Calculated properties

PbTiO3 (P4mm)
functional: GW (G0W0 from PBEsol)
calculated direct gap Eg,dir: 3.959 eV

GeSi2N4 (Cc), -2.25% biaxial strain in the (001) plane, other dimensions held
functional: GGA-PBEsol
calculated direct gap Eg,dir: 3.793 eV

Cu2ScGaO4 (P-3m1)
functional: GW (G0W0 from PBE)
calculated direct gap Eg,dir: 2.825 eV

MoSeTe (P-6m2)
functional: MS2
calculated direct gap Eg,dir: 0.608 eV

Ag3PS4 (Pmn2_1), +3.6% biaxial strain in the (001) plane
functional: r²SCAN
calculated direct gap Eg,dir: 1.466 eV
observed: unstrained Ag3PS4 (Pmn21): band gap 2.43 eV (powder, diffuse reflectance)

ordered Zr0.5Ti0.5O2 (P2_1), -3% uniaxial strain along [010]
functional: GGA-PBE
calculated direct gap Eg,dir: 2.667 eV
observed: unstrained Zr0.5Ti0.5O2 (alloy, Pbcn): band gap 3.65 eV (diffuse reflectance at room temperature)

ordered Ge0.5Si0.5O2 (P-42_1m), +1.2% biaxial strain in the (001) plane
functional: HSE06@PBE
calculated direct gap Eg,dir: 4.817 eV

TiGeSi4N8 (I-4)
functional: PBE0
calculated direct gap Eg,dir: 4.720 eV

Sc5Ga2N7 (C2/m)
functional: GGA-PBEsol
calculated direct gap Eg,dir: 1.222 eV

CsCl-type CsAu (Pm-3m)
functional: B3LYP
calculated direct gap Eg,dir: 2.450 eV

NaAuSe (P4/nmm)
functional: PBEsol0
remark: doubtful: the run may have ended in a false, metastable or unconverged electronic or spin state
calculated direct gap Eg,dir: 0.631 eV

ZrSn2S6, sheet, -0.5% biaxial strain in its plane
functional: HSE06@PBE
calculated direct gap Eg,dir: 2.369 eV

Ca3AsI3 (Pm-3m)
functional: GGA-PBEsol
calculated direct gap Eg,dir: 1.179 eV

CdSnO2 (P4mm)
functional: PBE0@PBE
calculated direct gap Eg,dir: 1.976 eV

CsH2SbO4 (P2_1)
functional: HSE06@PBE
calculated direct gap Eg,dir: 4.582 eV

AlSb, -0.8% uniaxial strain along [110]
functional: HSE
calculated direct gap Eg,dir: 2.362 eV
observed: unstrained AlSb (zincblende, F-43m): smallest direct gap 2.22 eV

ScPb2NbO6 (Amm2), +2% biaxial strain in the (001) plane
functional: PBE0
calculated direct gap Eg,dir: 4.465 eV
observed: unstrained ScPb2NbO6 (alloy, Pm-3m): band gap 3.2 eV (optical absorption edge)

ordered InSe0.5S0.5 (P-3m1)
functional: rVV10
calculated direct gap Eg,dir: 0.432 eV

cubic Mg3P2
functional: HSE
calculated direct gap Eg,dir: 2.240 eV
observed: band gap 1.6 eV (approximate value)

tausonite (SrTiO3), -3% biaxial strain in the (111) plane
functional: PBE0
calculated direct gap Eg,dir: 4.217 eV
observed: unstrained SrTiO3 (cubic perovskite, Pm-3m): smallest direct gap 3.75 eV (Γ-Γ)

HfS2, sheet
functional: HSE
calculated direct gap Eg,dir: 2.985 eV

SnGe2Si3N8 (C2)
functional: HSE06@PBE
calculated direct gap Eg,dir: 3.944 eV

quartz (SiO2) (P3_221), +0.5% biaxial strain in the (0001) plane
functional: HSE06@PBE
calculated direct gap Eg,dir: 8.072 eV
observed: unstrained SiO2 (P42/mnm): optical gap 8.75 eV (single crystal, 290 K, optical absorption threshold)

CdI2 (R-3m)
functional: PBE0
calculated direct gap Eg,dir: 3.957 eV
observed: CdI2 (P63mc): smallest direct gap 3.8 eV (at an unstated temperature, by optical reflectivity, on a single crystal)